Calculated properties

r²SCAN+rVV10 gives Ga$_{4}$Co$_{3}$Mn (P4/mmm, No. 123) (remark: doubtful: the cells may be in different spin or electronic states, so their differences needn't come from the stated change) a DOS within ~0.4 eV of E$_{F}$ of 0.524 states/eV per atom and a spin polarization P close to the Fermi level of 0.22 %.
DFT-HSE06 predicts that Ba$_{2}$As (Pnma, No. 62) has a DOS within ~0.4 eV of E$_{F}$ of 0.583 states/eV per atom.
DFT-r2SCAN gives B8 aluminum phosphide a DOS within ~0.4 eV of E$_{F}$ of 0.158 states/eV per atom.
DFT-r2SCAN gives Al$_{2}$Ti$_{5}$C$_{3}$ MAX phase a DOS within ~0.4 eV of E$_{F}$ of 0.324 states/eV per atom.
WC predicts that Ni$_{4}$PdFe$_{3}$ (Pmma, No. 51) has a DOS within ~0.4 eV of E$_{F}$ of 0.850 states/eV per atom, a spin polarization P close to the Fermi level of -51.70 % and a largest local spin magnetic moment μ$_{spin}$ of 2.825 μ_B.
DFT-HSE06 gives a rhenium dopant on a scandium site (ReSc) in cubic scandium nitride (6.25% Re-doped) a DOS within ~0.4 eV of E$_{F}$ of 0.064 states/eV per atom, a spin polarization P close to the Fermi level of -92.95 %, a total spin moment m$_{s}$ of the cell of 2 μ_B and a largest local spin magnetic moment μ$_{spin}$ of 1.306 μ_B.
optB86b-vdW predicts that rhombohedral lanthanum ferrite (R-3c, No. 167) has a DOS within ~0.4 eV of E$_{F}$ of 0.626 states/eV per atom, a spin polarization P close to the Fermi level of -55.86 % and a largest local spin magnetic moment μ$_{spin}$ of 3.034 μ_B. Measurements on LaFeO3 (orthorhombic perovskite, Pnma) find an ordered moment of 4.6 μB (for Fe).
DFT-PBEsol gives C substituting for N (next to 3 Nb and 3 V) in Hf2NbVN4 (P3m1) (1 in 16) a DOS within ~0.4 eV of E$_{F}$ of 0.379 states/eV per atom.